DFT results

Compound & Space group & Case & Functional & Remark & Result & measured \\
\hline
trigonal Sn$_{2}$Au$_{2}$LaBa(11-20) surface & P-3m1, No. 164 & 7.2 Å slab & vdW-DF-C09 & - & density of states within about 0.2 eV of the Fermi level 0.778 states/eV per atom & - \\
MgZn2WO6 & R3 & neutral W vacancy, 40-atom cell & RS-DDH & doubtful & calculated widest gap near the Fermi level 2.232 eV & - \\
tetragonal Co$_{2}$IrTi$_{3}$ & P4/mmm, No. 123 & neutral $\mathrm{V_{Ti}}$ (13-fold site), 24-atom cell, μ$_{i}$ = μ$_{i}$(pure element) & r2SCAN & doubtful: it includes the strain energy of another functional's geometry & defect formation energy 2.3 eV & - \\
monoclinic ZnNa$_{2}$O$_{2}$ & P2$_{1}$/c, No. 14 & neutral $\mathrm{V_{Na}}$ (site 1 of 2), 40-atom cell, μ$_{i}$ = μ$_{i}$(pure element) & LDA & doubtful: it includes the strain energy of another functional's geometry & defect formation energy 3.4 eV & - \\
Sr2MgGa2As4 & C2/m & - & WC & doubtful: it includes the strain energy of another functional's geometry & energy of formation -0.7 eV/atom & - \\
CuTa & - & thin (101)-oriented layer, thickness ≈ 10 Å, indexed as {221} in the underlying cubic cell, Al substituted for the outermost Cu & PBEsol & - & density of states within about 0.2 eV of the Fermi level 0.835 states/eV per atom & - \\
trigonal KCs$_{2}$I$_{3}$(10-10) surface & P-3m1, No. 164 & 13.6 Å slab & HSE12 & doubtful: it includes the strain energy of another functional's geometry & surface energy 0.2 J/m2 & - \\
Mg4Ga2BiSbN8 & Pm & - & HSE06 & - & mean electron mass 0.20 m_e & - \\
monoclinic wolframite-type WCuO$_{4}$ & - & - & HSE06 & not the ground state; doubtful & calculated widest gap near the Fermi level 3.069 eV & WCuO4 (triclinic, wolframite-related, P-1): band gap 2.3 eV (300 K, optical absorption) \\
orthorhombic GeSeTe & I2$_{1}$2$_{1}$2$_{1}$, No. 24 & - & revTPSS & - & onset of strong absorption (10 per μm) 1.570 eV; reflectance at 589 nm 39.52 %; refractive index at 589 nm 3.403; extinction coefficient at 589 nm 1.767; refractive index at 193 nm 1.460; extinction coefficient at 193 nm 2.075 & - \\
tetragonal NbCs$_{2}$FrO$_{4}$ & I-42m, No. 121 & - & PET-MAD-S 1.6 (machine-learned potential) & - & volume 26 Å³/atom & - \\
body-centered cubic Ta(001) surface & - & 8.2 Å slab & HSEsol & - & work function 3.8 eV & work function 4.15 eV (single crystal, (001) face) \\
hexagonal AgAu$_{3}$Pd$_{3}$ & P6$_{3}$/m, No. 176 & - & EAM (force field) & - & lowest optical phonon at the zone centre (negative if imaginary) 61.67 cm⁻¹ & - \\
tetragonal CoRu$_{4}$Hf$_{5}$(110) surface & P4/mmm, No. 123 & 9.1 Å slab & HSE06 & - & work function 4.4 eV & - \\
Al3B5P5As3 & P3m1 & S substituting for P (site 1 of 5), 1 in 15 & OFR2 & doubtful: it includes the strain energy of another functional's geometry & substitution energy 1.1 eV & - \\
orthorhombic Ni$_{5}$Mn & Cmmm, No. 65 & - & MACE-MPA-0 (machine-learned potential) & - & energy of formation -0.1 eV/atom & - \\
monoclinic Al$_{2}$GaIn$_{2}$As$_{5}$ & C2/m, No. 12 & - & LDA & doubtful: it includes the strain energy of another functional's geometry & energy of mixing from In3Al2As5 and Ga3Al2As5 in the C2/m structure 7.184 meV/atom & - \\
orthorhombic Be$_{25}$As$_{2}$Te$_{27}$ & Imm2, No. 44 & intermediate pair configuration & PBEsol & doubtful & interaction energy of the pair (negative for attraction) -0.179 eV & - \\
tetragonal Al$_{8}$Ag$_{8}$CaSr$_{3}$ & I4mm, No. 107 & - & PET-MAD-S 1.6 (machine-learned potential) & - & bulk modulus 60 GPa & - \\
orthorhombic TiGeTe$_{4}$ & Cmc2$_{1}$, No. 36 & $\mathrm{Sb_{Te}}$ (site 4 of 4), sublattice concentration 1/24 & r²SCAN+D3(BJ)-ATM & - & calculated widest gap near the Fermi level 0.227 eV; calculated gap between filled and empty levels 0.000 eV & - \\
Zr2Ti4MoN7 & C2/m & (100) surface, 9.6 Å film & PBEsol & - & density of states within about 0.2 eV of the Fermi level 0.494 states/eV per atom & - \\
orthorhombic BiCaLi(100) surface & Pnma, No. 62 & 15.4 Å slab & rMS-RPBEl & doubtful: it includes the strain energy of another functional's geometry & surface energy 0.8 J/m2 & - \\
TaWMoP3 & R3 & neutral W interstitial, 24-atom cell, from the pure elements & r2SCAN & - & defect formation energy 8.2 eV & - \\
orthorhombic Cu$_{10}$MgSr & Pmmm, No. 47 & neutral $\mathrm{V_{Cu}}$ (site 5 of 5), 24-atom cell, μ$_{i}$ = μ$_{i}$(pure element) & MS-PBEl & doubtful: it includes the strain energy of another functional's geometry & defect formation energy 1.1 eV & - \\
orthorhombic ZnAg$_{2}$Ni$_{10}$Sb$_{3}$ & Pmm2, No. 25 & two dopants in close proximity & r2SCAN & - & shortest distance between the two Ag atoms 2.744 Å & - \\
monoclinic Pt$_{4}$Rh$_{3}$Ru$_{2}$(100) surface & C2/m, No. 12 & 16.4 Å slab & HSEsol & - & calculated band gap 0.0 eV & - \\
hexagonal Y$_{2}$CN$_{2}$O$_{2}$ & P6$_{3}$/mmc, No. 194 & $\mathrm{Al_{C}}$, sublattice concentration 1/6 & PBEsol & doubtful & net spin moment of the cell 0.382 μB; largest spin moment on one atom 0.061 μB & - \\
HfZr2STe5 & Cm & sheet, 1 layer & r²SCAN+D3(BJ) & - & mean distance to the nearest neighbour 2.774 Å; height between the outermost atoms 3.670 Å; lattice constant a 3.917 Å; lattice constant b 20.44 Å & - \\
high-pressure clinoenstatite (MgSiO$_{3}$) & C2/c, No. 15 & $\mathrm{Ag_{Si}}$, sublattice concentration 1/8 & PBEsol & - & net spin moment of the cell 1 μB; largest spin moment on one atom 0.481 μB & - \\
Al$_{3}$CuFe$_{2}$ & - & thin (110)-oriented layer, roughly 8 Å in thickness, outermost Cu sites occupied by Mn & HSE12s & - & density of states within about 0.2 eV of the Fermi level 0.220 states/eV per atom; spin polarisation near the Fermi level -1.48 %; largest spin moment on one atom 4.149 μB & - \\
SrNi4O8 & R-3m & Mg substituting for Ni (site 1 of 2), 25% Mg & AM05 & - & density of states within about 0.4 eV of the Fermi level 0.090 states/eV per atom; net spin moment of the cell 0.000 μB; largest spin moment on one atom 0.000 μB & - \\
trigonal NbS & P-3m1, No. 164 & $\mathrm{Pd_{Nb}}$, sublattice concentration 1/18 & PBEsol & - & density of states within about 0.4 eV of the Fermi level 0.558 states/eV per atom & - \\